DFT results

We ran r²SCAN, Reuss's bound at 300 K on TbNbO4 (C2/c) and found that its B_R (300 K, r2SCAN) is 139 GPa. We ran r²SCAN, Reuss's bound at 300 K on ε-TiH2 and found that its B_R (300 K, r2SCAN) is 130 GPa. When TiH2 (I4/mmm) is measured, the bulk modulus is 142 GPa (powder, synchrotron X-ray diffraction to 90 GPa). We ran r²SCAN, Reuss's bound at 300 K on chalcopyrite AgInS2 (I-42d) and found that its B_R (300 K, r2SCAN) is 57 GPa. When AgInS2 (I-42d) is measured, the bulk modulus is 54.1 GPa (chalcopyrite). We ran r²SCAN, Reuss's bound at 300 K on LaNaS2 (Fd-3m, no. 227) and found that its B_R (300 K, r2SCAN) is 39 GPa. When BaTb2O4 (Pnma) is calculated with r²SCAN, Reuss's bound at 300 K, the B_R (300 K, r2SCAN) is 118.6 GPa. We ran r²SCAN, Reuss's bound at 300 K on OsDyB2 (Pnma, no. 62) and found that its B_R (300 K, r2SCAN) is 210.7 GPa. When Ga3ErCa2 (Cmcm, no. 63) is calculated with r²SCAN, Reuss's bound at 300 K, the B_R (300 K, r2SCAN) is 45.9 GPa. When AuNa2P (Cmcm, no. 63) is calculated with r²SCAN, Reuss's bound at 300 K, the B_R (300 K, r2SCAN) is 30 GPa. We ran r²SCAN, Reuss's bound at 300 K on LaBN2 (R-3m, no. 166) and found that its B_R (300 K, r2SCAN) is 102 GPa. When AlTaO4 (C2/m) is calculated with r²SCAN, Reuss's bound at 300 K, the B_R (300 K, r2SCAN) is 196 GPa. When Li2B4O7 (I41cd) is calculated with r²SCAN, Reuss's bound at 300 K, the B_R (300 K, r2SCAN) is 37.5 GPa. When BiPbO2I (Cmcm, no. 63) is calculated with r²SCAN, Reuss's bound at 300 K, the B_R (300 K, r2SCAN) is 38 GPa. As measured, BiPbO2I (tetragonal Sillen X, I4/mmm) has a bulk modulus of 43 GPa (powder, 300 K, high-pressure synchrotron XRD). We ran r²SCAN, Reuss's bound at 300 K on In2Y (Imma, no. 74) and found that its B_R (300 K, r2SCAN) is 58.2 GPa. When Ca3ErGa2 (Pmc21) is calculated with r²SCAN, Reuss's bound at 300 K, the B_R (300 K, r2SCAN) is 31.7 GPa. When Al9Os3Th2 (Cmcm, no. 63) is calculated with r²SCAN, Reuss's bound at 300 K, the B_R (300 K, r2SCAN) is 139.1 GPa. We ran r²SCAN, Reuss's bound at 300 K on Zn5I2O12 (R-3, no. 148) and found that its B_R (300 K, r2SCAN) is 127.5 GPa.